DFT results

r²SCAN+SOC gives ScPt6Cd in P4/mmm a volume of 15.9 A^3/atom. PBEsol gives B2 MgY in Pm-3m a volume of 26.5 A^3/atom. Experiment gives MgY (Pm-3m) a volume of 27.20 Å³/atom (diffraction). PBEsol predicts that CoNiAu2Sn8 in Cmmm has a volume of 22.1 A^3/atom. PET-OMat-S (machine-learned potential) predicts that Al$_6$ScBN$_8$ in P3m1 has a volume of 10.6 A^3/atom. r2SCAN predicts that V6GaIr in Pm-3 has a volume of 13.5 A^3/atom. PBEsol gives alpha-MoB2 in P6/mmm (-0.5% uniaxial strain along [1-100]) a volume of 8.6 A^3/atom. Measurements on unstrained MoB2 (P6/mmm) find a volume of 8.14 Å³/atom (diffraction). PBEsol predicts that AgRbCsP in P2$_1$/m has a volume of 31.8 A^3/atom. PET-OMat-S (machine-learned potential) gives CuAuBa$_2$As$_2$ in P$\bar{6}$m2 a volume of 27.2 A^3/atom. SevenNet-0 (machine-learned potential) predicts that Ga$_2$AgCuW$_4$ in Pm (-1.5% equibiaxial strain in (001)) (remark: doubtful: it relaxed to a cell whose proportions differ from the given one's by over 8%) has a volume of 15.5 A^3/atom. r2SCAN gives Ti2NiCd5 in I4/mmm a volume of 17.9 A^3/atom. PET-MAD-S 1.6 (machine-learned potential) predicts that Pb$_5$S$_2$SeTe$_2$ in I4mm (P = 2 GPa) has a volume of 29.7 A^3/atom. SG4 predicts that AlCu in Cmcm has a volume of 13.3 A^3/atom. Experimentally, AlCu (C2/m) has a volume of 14.03 Å³/atom (diffraction).